Computed values

InN (F-43m), -4.5% biaxial strain in the (001) plane by DFT-PBE (remark: without LO-TO splitting) -> top optical phonon 485 cm-1; vs measured: InN (F-43m): highest zone-centre phonon 457 cm⁻¹ (film, Raman scattering)